## WGeSi (space group I4mm), (100) surface, 6.5 Å film
optB86b-vdW results
calculated band gap: 0.00 eV

## trigonal ordered InSe0.5S0.5 (space group P-3m1)
HSE06@PBE results
calculated band gap: 1.23 eV

## CdHg2ZnS2Se2 (space group Pmm2)
PBE0 results
calculated band gap: 1.64 eV

## tetragonal HfO2 (100) (space group P4_2/nmc), film thickness 3.6 Å
HSE06@PBE results
calculated band gap: 5.65 eV
lab value: HfO2 (phase not stated): band gap = 6.0 eV (gate oxide)

## B1 GaN (001), film thickness 12.8 Å
GGA-PBE results
remark: doubtful: the gap is so narrow that the bands may be crossed or inverted
calculated band gap: 0.07 eV
lab value: bulk GaN (hexagonal, P63mc): band gap = 3.5 eV (0 K)

## antifluorite Li2S
PBE+D3(BJ) results
calculated band gap: 4.37 eV

## L12 TaIr3 (space group Pm-3m), (111) surface, 9.1 Å film
r²SCAN results
calculated band gap: 0.00 eV

## CsTlI2 (space group P-3m1), (10-10) surface, 18.0 Å film
HSE06@PBE results
calculated band gap: 3.55 eV

## orthorhombic Na3LiAgCl3Br2 (space group Imm2)
HSE results
calculated band gap: 4.35 eV

## trigonal AlBN2 (11-20) (space group P3m1), film thickness 4.3 Å
LDA results
calculated band gap: 1.76 eV

## AlBP2 (space group P-4m2)
HSE results
calculated band gap: 1.36 eV

## monoclinic TiSiO4 (space group C2)
HSE results
calculated band gap: 5.64 eV

## rhombohedral Pd2Cu3 (10-11) (space group R-3m), film thickness 9.3 Å
GGA-PBE results
calculated band gap: 0.00 eV

## Cd2PCl, (11-20)-cut slab, thickness ≈ 9 Å, indices referred to the ordered cell, Bi substituted for the outermost P
r2SCAN+D3(BJ) results
calculated band gap: 0.99 eV

## trigonal CdMn3Te4 (10-10) (space group P-3m1), film thickness 3.7 Å
GGA-PBE results
remark: not the ground state
calculated band gap: 0.00 eV

## B3N2P (space group Cm), (010) surface, 8.0 Å film
GGA-PBE results
calculated band gap: 0.00 eV

## rhombohedral GeSb2Se4 (space group R3m)
r2SCAN+rVV10 results
calculated band gap: 0.40 eV

## alpha-PbO2-type SnO2
PBE0@PBE results
calculated band gap: 3.73 eV
lab value: SnO2 (Pbcn): band gap = 3.74 eV (film, optical transmission)

## 4H-SiC
PBE0@PBE results
calculated band gap: 3.80 eV
lab value: band gap = 3.23 eV (4H, approximate)

## trigonal PbSiC2 (11-20) (space group P3m1), film thickness 5.1 Å
GGA-PBE results
calculated band gap: 0.36 eV

## orthorhombic TiNiGe2 (100) (space group Pmn2_1), film thickness 7.7 Å
LDA results
calculated band gap: 0.00 eV

## tetragonal Mg2SnSiN4 (100) (space group I-4), film thickness 4.7 Å
HSE06@PBE results
calculated band gap: 1.69 eV

## trigonal La2O2Se (11-20) (space group P-3m1), film thickness 8.1 Å
GGA-PBE results
calculated band gap: 2.15 eV

## Ru2Pt (space group C2/m), (110) surface, 7.8 Å film
GGA-PBEsol results
calculated band gap: 0.00 eV

## Cd2ZnHgSe4 (space group Pc)
HSE results
calculated band gap: 1.05 eV

## B1 LiCl
GW (G0W0 from PBEsol) results
calculated band gap: 9.05 eV
lab value: band gap = 9.4 eV (rock salt, mostly low-temperature values)

## theta-Al2O3 (space group C2/m), (001) surface, 10.9 Å film
PBE+D4 results
calculated band gap: 2.83 eV
lab value: bulk Al2O3 (θ, C2/m): band gap = 7.4 eV

## monoclinic AuGaO3 (010) (space group Cc), film thickness 18.8 Å
HSE06@PBE results
calculated band gap: 2.73 eV

## rhombohedral ReAg2Cl6 (space group R-3), two-dimensional crystal, 2L
HSE06@PBE results
calculated band gap: 2.47 eV

## rhombohedral KScO2 (11-20) (space group R-3m), film thickness 8.0 Å
GGA-PBEsol results
calculated band gap: 2.54 eV

## monoclinic Ge2SiP3 (space group Cm), two-dimensional crystal, layer count 1
HSE06@PBE results
calculated band gap: 2.46 eV

## InGa (space group Pm-3m)
GGA-PBEsol results
calculated band gap: 0.00 eV